DFT results

PET-OMAD-S (machine-learned potential) run on CdIn2SiO6 (R3), +1.5% uniaxial strain along [0001] finished: volume = 11.3 Å³ per atom
HSE06 run on FNSiSnSr6 (F-43m) finished: volume = 27.6 Å³ per atom
optB86b-vdW run on NbTaTe4 (R3m) finished: volume = 26.3 Å³ per atom
r²SCAN run on Fe3MnNi8 (Fmmm) finished: volume = 11.2 Å³ per atom
r²SCAN run on MgSe2Te4Zn5 (P3m1), +0.75% [1-100] uniaxial strain finished: volume = 27.5 Å³ per atom
PET-OMat-S+D3(BJ) (machine-learned potential) run on dry ice (carbon dioxide), at 3 GPa finished: volume = 12.4 Å³ per atom [expt.: CO2 (Pa-3) at ambient pressure: volume 14.82 Å³/atom (150 K, diffraction)]
EAM (force field) run on AlMo4TiW2 (R3m), +1% [0001] uniaxial strain finished: volume = 16.3 Å³ per atom
GGA-PBEsol run on In5AlP4Sb2 (Cm), -1% uniaxial strain along [010] finished: volume = 27.3 Å³ per atom
PET-OMat-S (machine-learned potential) run on Al2Au2C3 (R3m), at 4.5 GPa finished: volume = 13.2 Å³ per atom
HISS run on Ti2NiCd5 (I4/mmm) finished: volume = 18.1 Å³ per atom
MACE-MPA-0+D3(BJ) (machine-learned potential) run on AuCa2ClO2 (R-3m) finished: volume = 18.9 Å³ per atom
GGA-PBEsol run on AsBiGaLa (C2221) finished: volume = 25.8 Å³ per atom
r2SCAN+D3(BJ) run on AlAsInP (P3m1), -3% [1-100] uniaxial strain finished: volume = 23.5 Å³ per atom
r²SCAN run on Ga2Se4Te (I4/m) finished: volume = 26.8 Å³ per atom
PET-MAD-S 1.6+D3(BJ) (machine-learned potential) run on Ne (neon) (Im-3m) finished: volume = 17.0 Å³ per atom
GGA-PBEsol run on Pb2CSn (Ama2), +1.5% biaxial strain in the (001) plane finished: volume = 25.8 Å³ per atom
r²SCAN run on Nb2Ru3Y (P4/mmm) finished: volume = 17.3 Å³ per atom
LDA run on CPd3Pu (Pm-3m) finished: volume = 15.0 Å³ per atom
r²SCAN run on BaBiO3 (barium bismuthate) (Pm-3m), at 8 GPa finished: volume = 15.8 Å³ per atom [expt.: BaBiO3 (C2/m) at ambient pressure: volume 16.35 Å³/atom (diffraction)]
GGA-PBEsol run on Hg2Zn3Se4Te (R3m), at 4 GPa finished: volume = 24.5 Å³ per atom
PET-MAD-S 1.6 (machine-learned potential) run on Cu2Rb2STe (Amm2), -3% [010] uniaxial strain finished: volume = 33.6 Å³ per atom
MEAM (force field) run on VPd3 (Pm-3m), -1% biaxial strain in the (001) plane finished: volume = 14.4 Å³ per atom [expt.: unstrained VPd3 (I4/mmm): volume 14.34 Å³/atom (diffraction)]
MACE-MPA-0+D3(BJ) (machine-learned potential) run on stannite-type copper cadmium tin sulfide, +1% [100] uniaxial strain finished: volume = 20.8 Å³ per atom
PET-MAD-S 1.6+D3(BJ) (machine-learned potential) run on layered LiCoO2 (R-3m) finished: volume = 7.9 Å³ per atom [expt.: volume 8.04 Å³/atom (298 K, diffraction)]
MS1 run on CdGaNi4Ti2 (P4/mmm) finished: volume = 13.2 Å³ per atom
r2SCAN+SOC run on Al3CdIn4La4Mg4 (P-43m) finished: volume = 25.4 Å³ per atom
HISS run on BiCuSn (R-3m), at 3 GPa finished: volume = 23.4 Å³ per atom
r²SCAN run on Rb3ReO4 (Imm2), -1.2% uniaxial strain along [001] finished: volume = 21.8 Å³ per atom
rev-vdW-DF2 run on HfPt2S2Se4 (P3m1), -2.4% biaxial strain in the (0001) plane finished: volume = 21.4 Å³ per atom
MACE-MPA-0 (machine-learned potential) run on Ba4Ni (Pm-3m) finished: volume = 51.5 Å³ per atom
HSE06+D3 run on SiH4 (silane) (I-43m) (remark: doubtful: two programs disagree under rVV10) finished: volume = 14.1 Å³ per atom
GGA-PBEsol run on Cu2Ga4AsPSe4 (C222) finished: volume = 21.4 Å³ per atom